Computed values

Formula	Symmetry	Theory	Result	experiment
NiCo	Pm-3m, No. 221	PET-OMat-S (machine-learned potential)	formation energy 0.15 eV per atom	-
cobalt distannide	I4/mcm, No. 140	MACE-MPA-0 (machine-learned potential)	volume 18.6 Å³ per atom	volume 18.42 Å³/atom (diffraction)